Calculated properties

cubic perovskite strontium ferrate(IV) was studied in DFT (PBEsol), where its DOS near EF (about ±0.2 eV) equals 0.225 states/eV per atom, its degree of spin polarisation around EF equals -29.44 % and its maximum local spin moment equals 2.780 Bohr magnetons. As measured, it has an ordered moment of 2.7 μB (cubic perovskite, for Fe, 77 K, stoichiometric, helical order). NaCu3S2 in C2/m was studied in PET-MAD-S 1.6 (machine-learned potential), where its wavenumber of the lowest-lying optical phonon at the Brillouin zone centre (negative if imaginary) equals 22.11 cm-1. YAlO3 in R-3c (started as R3c) was studied in HSE03, where its theoretical E_gap equals 6.59 eV. ordered Sn0.5Ge0.25Si0.25O2 in P2/m, #10 (+4.5% biaxial strain in the (001) plane) was studied in DFT (PBEsol), where its maximum distance from O to its first-shell neighbors equals 2.296 Å and its strain along the (001) plane normal equals -4.930 %. Within DFT (PBE), Mo3B in Cmcm, #63 (remark: doubtful: it includes the strain energy of another functional's geometry) is found to have an E_f of -0.19 eV per atom. Within PET-OMat-S (machine-learned potential), famatinite Cu3SbS4 in I-42m, #121 (-3% biaxial strain in the (100) plane) is found to have an E_strain of 8.252 meV atom⁻¹ and an average in-plane normal stress (+ tensile, − compressive) of -2.258 GPa. Within rigid-ion Morse (force field), ordered Ba0.5Sr0.5O in R-3m, #166 (+1.5% shear strain between [0001] and [11-20]) is found to have an E_strain of 0.674 meV atom⁻¹ and a tangential stress of 0.766 GPa. Within DFT (PBE), ordered Sn0.25Si0.25Ge0.5 in R3m, #160 (+0.8% biaxial strain in the (0001) plane) is found to have a cell parameter a of 4.206 Å, a cell parameter along the c axis of 20.46 Å, a calculated density of 4.641 g/cc, a mean distance to the closest neighbouring atom of 2.497 Å, a d_min(Si–first shell) of 2.416 Å and a maximum distance from Si to its first-shell neighbors of 2.535 Å. MgSc2ZrO6 in P21/c, #14 was studied in DFT (PBEsol), where its average volume per atom equals 11.0 Å³ per atom. Within DFT (LDA), CaF2-type nickel disilicide (-0.8% uniaxial strain along [001]) (remark: without LO-TO splitting) is found to have a maximum zone-center phonon frequency (no LO-TO splitting) of 343 cm-1. Within DFT (r2SCAN), Hf4N3 in I4/mmm (+1% biaxial strain in the (001) plane, other dimensions held) is found to have a DOS near EF (about ±0.2 eV) of 0.437 states/eV per atom, an E_strain of 4.683 meV atom⁻¹ and an average in-plane normal stress (+ tensile, − compressive) of 5.458 GPa. B2NP in P3m1, #156 (at 2 GPa) was studied in rev-vdW-DF2, where its average volume per atom equals 9.7 Å³ per atom. monoclinic HfO2 in P21/c was studied in DFT (r2SCAN) (remark: doubtful: it includes the strain energy of another functional's geometry), where its E_f equals -3.93 eV per atom. Experiment gives it a formation enthalpy of -1113 kJ/mol (monoclinic, 298 K). face-centered cubic platinum was studied in GFN1-xTB (tight binding), where its average volume per atom equals 17.3 Å³ per atom. Measurements on Pt (Fm-3m) find a volume of 15.08 Å³/atom (diffraction). ordered W0.75Mo0.25SSe in Pm, #6 was studied in PBE+D3(BJ), where its d_min(Se–first shell) equals 2.523 Å and its maximum distance from Se to its first-shell neighbors equals 2.537 Å. An ultrathin sheet of hafnium(IV) selenide (HfSe2) was studied in PBE+D3(BJ), where its conduction-band effective mass equals 0.31 mₑ.